Calculated properties

MgPrGa (space group P-62m) | DFT (PBEsol) | mean atomic volume: 23.2 A^3/atom [experiment: volume = 24.39 Å³/atom (diffraction)]